Calculations on a neutral vanadium-on-gold antisite in V$_{3}$Au$_{2}$ (space group I4/mmm, #139) (25-atom cell, Au-rich) with PBEsol yield a defect formation energy of 0.91 eV. With LDA, we obtain for the (110) surface plane of BaIr$_{8}$P$_{4}$ (space group I4/m, #87) (22.0 Å film) a density of states within about 0.2 eV of the Fermi level of 0.409 states/eV per atom. Calculations on Ba$_{3}$SiS$_{5}$ (space group P$\bar{4}$3m, #215) with TASK yield a median energy of the optical transitions of 8.225 eV. With HSEsol, we obtain for a cesium dopant on a barium site (7-fold site) in Ba$_{3}$VO$_{6}$ (space group Cmc2$_{1}$, #36) (16.7% Cs) (remark: doubtful: the cells may differ in a second way, such as a distortion that only some of them made, so their differences needn't come from the stated change) a net spin moment of the cell of 1 μB. With r2SCAN, we obtain for the neutral silver vacancy in Sc$_{2}$Zr$_{2}$Ag (space group I4/mmm, #139) (25-atom cell) a mean outward shift of the defect site's first shell of neighbours of -0.006 Å and a largest shift of a host atom of 0.069 Å. With HISS, we obtain for delafossite copper gallium oxide a calculated widest gap near the Fermi level of 3.467 eV and a calculated gap between filled and empty levels of 3.467 eV. In the lab, it shows a band gap of 2.55 eV (powder, optical absorption). With HSE06, we obtain for a freestanding sheet of Ta$_{2}$S a work function of 3.72 eV. Calculations on a neutral tin-on-germanium antisite in Hf$_{2}$SnGeO$_{8}$ (space group Cmm2, #35) (48-atom cell, from the pure elements) with AM05 (remark: doubtful: it includes the strain energy of another functional's geometry) yield a defect formation energy of -0.27 eV. With GAM, we obtain for the (11$\bar{2}$0) surface plane of BeZn$_{4}$S$_{5}$ (space group R3m, #160) (5.6 Å film) an electron affinity of 3.28 eV. Calculations on the (110) surface of SrZrO3 (space group C2/c) (11.1 Å film) with MS-B86bl yield an ionization energy of 4.53 eV. Calculations on V$_{5}$S$_{8}$ (pentavanadium octasulfide) (space group C2/m, #12) with HISS yield a calculated widest gap near the Fermi level of 0.394 eV, a calculated gap between filled and empty levels of 0.394 eV and a largest spin moment on one atom of 2.333 μB. Experimentally, it has an ordered moment of 1.5 μB (for V, neutron diffraction). Calculations on the (100) surface plane of SrRuIrGa$_{2}$ (space group I$\bar{4}$m2, #119) (12.7 Å film) with MS1 yield a density of states within about 0.2 eV of the Fermi level of 0.630 states/eV per atom. With r2SCAN+SOC, we obtain for the (100) surface plane of Au$_{2}$SnBi (space group Pmmn, #59) (4.4 Å film) a work function of 4.23 eV. Calculations on the (010) surface of V5Ir (space group Cmmm) (6.2 Å film) with HSE06 yield a calculated band gap of 0.00 eV. With SOGGA, we obtain for the (10$\bar{1}$0) surface plane of Mg$_{3}$RhCu$_{2}$In$_{3}$ (space group P$\bar{6}$2m, #189) (6.6 Å film) (remark: doubtful: it includes the strain energy of another functional's geometry) a surface energy of 1.04 J/m2. Calculations on the (110) surface plane of RuCoCu$_{2}$ (space group P4/mmm, #123) (3.5 Å film) with PBEsol yield a surface energy of 2.23 J/m2. With HISS, we obtain for the (100) surface plane of TiIrCoGe (space group I$\bar{4}$m2, #119) (3.8 Å film) a work function of 3.46 eV. With HSE06, we obtain for a niobium dopant on a titanium site in TiAl$_{7}$ (space group C2/m, #12) (1 in 9) (remark: doubtful) a density of states within about 0.4 eV of the Fermi level of 0.397 states/eV per atom. With optB88-vdW, we obtain for the neutral titanium vacancy in Ti$_{2}$Rh$_{5}$Si (space group Pbam, #55) (32-atom cell) a density of states within about 0.4 eV of the Fermi level of 0.559 states/eV per atom. Calculations on the (101) surface of Ti4Pd (space group I4/mmm) (9.1 Å film) with HSE06 yield a work function of 3.24 eV. Calculations on the (010) surface plane of Ti$_{3}$VC$_{2}$N$_{2}$ (space group C2/m, #12) (7.5 Å film) with r2SCAN (remark: doubtful: the average over energy may be far from the value at the Fermi level itself, and can even change the other way) yield a density of states within about 0.2 eV of the Fermi level of 0.464 states/eV per atom. With SevenNet-0 (machine-learned potential), we obtain for Ba$_{7}$GaBi$_{2}$O$_{2}$ (space group I4/mmm, #139) an elastic constant C44 of 11.84 GPa, a Poisson's ratio (Hill average) of 0.354, a longitudinal speed of sound in a polycrystal of 2.942 km/s, a transverse speed of sound in a polycrystal of 1.398 km/s and an elastic Debye temperature of 140.5 K. With r2SCAN, we obtain for an indium dopant on a magnesium site in SrMg$_{2}$Cu$_{2}$Sn$_{2}$ (space group R$\bar{3}$m, #166) (1 in 8) a density of states within about 0.4 eV of the Fermi level of 0.240 states/eV per atom. With HSE06, we obtain for MgZn$_{3}$S$_{3}$Se (space group P3m1, #156) a lattice constant a of 3.925 Å, a lattice constant c of 12.84 Å, a density of 3.835 g/cm³, a mean distance to the nearest neighbour of 2.379 Å and a shortest distance between two atoms of 2.351 Å.